First-principles data

Calculations on tetragonal Ca2ThGeMo2O12 (space group No. 88) with HSE06 yield a volume per atom of 12.9 Å^3/atom.
With r²SCAN, we obtain for orthorhombic AuGe (space group No. 65) (spin polarisation off) a volume per atom of 20.2 Å^3/atom.
Calculations on Cs3Ga2Sb3 (space group P-62m) with r2SCAN+rVV10 yield a volume per atom of 40.6 Å^3/atom.
Calculations on monoclinic LaBiAl2Mo2O12 (space group No. 7) with r2SCAN+U yield a volume per atom of 11.8 Å^3/atom.
Measurements on Sb2O5 (C2/c) find a volume of 11.37 Å³/atom (diffraction). With r²SCAN, we obtain for monoclinic Sb2O5 (space group No. 15) a volume per atom of 11.6 Å^3/atom.
Calculations on hexagonal TiOCl2 (space group No. 194) with HSE06+D3 yield a volume per atom of 18.4 Å^3/atom.
Experimentally, Ba3SnO (Pm-3m) has a volume of 32.34 Å³/atom (diffraction). With r2SCAN+rVV10, we obtain for antiperovskite Ba3SnO (space group No. 221) a volume per atom of 32.1 Å^3/atom.
Calculations on orthorhombic TmB3O6 (space group No. 72) with r²SCAN yield a volume per atom of 9.5 Å^3/atom.
As measured, GeS (Pnma) has a volume of 20.54 Å³/atom (diffraction). Calculations on orthorhombic GeS (space group No. 62) with r²SCAN yield a volume per atom of 22.1 Å^3/atom.
With r²SCAN, we obtain for hexagonal Re2C (space group No. 194) a volume per atom of 11.5 Å^3/atom.
Calculations on LiCdGa (space group Pnma) with r²SCAN yield a volume per atom of 17.6 Å^3/atom.
Calculations on Zn3V2O8 (space group R-3m) with r²SCAN yield a volume per atom of 11.0 Å^3/atom.
With r2SCAN+rVV10, we obtain for ZnN2O2F4 (space group C2/m) a volume per atom of 11.6 Å^3/atom.
Calculations on HgZnAsBr (space group Pna21) with r²SCAN yield a volume per atom of 29.9 Å^3/atom.
In the lab, SnTe (Fm-3m) shows a volume of 31.55 Å³/atom (diffraction). With r²SCAN, we obtain for rhombohedral SnTe (space group No. 160) a volume per atom of 32.9 Å^3/atom.
In the lab, In2Si2O7 (C2/m) shows a volume of 11.89 Å³/atom (300 K, diffraction). Calculations on pyrochlore In2Si2O7 with r²SCAN yield a volume per atom of 9.5 Å^3/atom.
Calculations on BeGeB2P4 (space group I-4) with r²SCAN yield a volume per atom of 14.3 Å^3/atom.
With r2SCAN+rVV10, we obtain for orthorhombic Y2BiO2 (space group No. 64) a volume per atom of 20.0 Å^3/atom.
With r²SCAN, we obtain for orthorhombic ZnMnSnN3 (space group No. 21) a volume per atom of 12.7 Å^3/atom.
Calculations on tetragonal Hg2GeTe4 (space group No. 82) with r2SCAN+rVV10 yield a volume per atom of 32.7 Å^3/atom.
Calculations on Al3BS6 (space group P63) with HSEsol yield a volume per atom of 22.4 Å^3/atom.
With r2SCAN+rVV10, we obtain for rhombohedral CaGe2S2 (space group No. 166) a volume per atom of 24.0 Å^3/atom.
With r2SCAN+rVV10, we obtain for orthorhombic Cs2NiTe2 (space group No. 55) a volume per atom of 35.1 Å^3/atom.
With r2SCAN+rVV10, we obtain for Mg2Zn3O8H8Br6 (space group P-1) a volume per atom of 14.3 Å^3/atom.
Calculations on orthorhombic Nd14Bi6O15 (space group No. 71) with r2SCAN+rVV10 yield a volume per atom of 21.5 Å^3/atom.
Calculations on tetragonal BaIr4Si4 (space group No. 87) with BEEF-vdW yield a volume per atom of 18.0 Å^3/atom.
Calculations on rhombohedral SrCdInSbO6 (space group No. 146) with HSE06 yield a volume per atom of 13.9 Å^3/atom.
With r²SCAN, we obtain for rhombohedral NaLiYScSeS3 (space group No. 160) a volume per atom of 20.9 Å^3/atom.
When Bi2O3 (P-421c) is measured, the volume is 16.88 Å³/atom (diffraction). With r2SCAN+rVV10, we obtain for monoclinic Bi2O3 (space group No. 15) a volume per atom of 17.2 Å^3/atom.
With r²SCAN, we obtain for monoclinic Ge2B2O7 (space group No. 12) a volume per atom of 8.5 Å^3/atom.
As measured, Nb3Au (Pm-3n) has a volume of 17.66 Å³/atom (diffraction). Calculations on cubic Nb3Au (space group No. 221) with r²SCAN yield a volume per atom of 17.7 Å^3/atom.
Calculations on ZnMnS2 (space group I-42d) with r²SCAN yield a volume per atom of 20.4 Å^3/atom.